Calculated properties

Within HSEsol+SOC, a monoclinic TiAl2PbO6(001) slab (C2/c) (11.1-Å-thick slab) is found to have a calculated smallest direct gap of 3.943 eV. Within HISS+SOC, Te2O3F2 (P-1) is found to have a calculated smallest direct gap of 5.456 eV. Within MS-B86bl, a sheet of W2S2SeTe (Cm) (2 layers) is found to have a calculated smallest direct gap of 0.976 eV. A two-dimensional crystal of rhombohedral Bi2S2Te (R3m) (2L) was studied in HSE06+D3, where its calculated smallest direct gap equals 0.921 eV. an orthorhombic GaS(100) slab (Pnnm) (10.4-Å-thick slab) was studied in HISS, where its calculated smallest direct gap equals 2.905 eV. Experimentally, bulk GaS (P63/mmc) has a smallest direct gap of 2.92 eV (modulated reflectance at room temperature). Within PBEsol, a (11-20) film of Mg2PbS3 (about 8 Å thick (on the ordered crystal's own axes)) is found to have a calculated smallest direct gap of 1.557 eV. PtSn2Nb2S10 (Cm) was studied in HISS, where its calculated smallest direct gap equals 0.531 eV. orthorhombic TiZr2GeO8 (Cmmm) was studied in HSE06, where its calculated smallest direct gap equals 3.343 eV. a monoclinic Cd2Cs2SPo2(010) slab (C2/m) (9.4-Å-thick slab) was studied in HSE06, where its calculated smallest direct gap equals 2.155 eV. an orthorhombic BiScO3(100) slab (Pnma) (11.7-Å-thick slab) was studied in LDA, where its calculated smallest direct gap equals 2.485 eV. Within HSE06, a tetragonal Al2CuAgTe4(100) slab (I-42m) (12.1-Å-thick slab) is found to have a calculated smallest direct gap of 1.432 eV. Within HSE06, orthorhombic Ba4AsBr5 (Immm) is found to have a calculated smallest direct gap of 2.300 eV.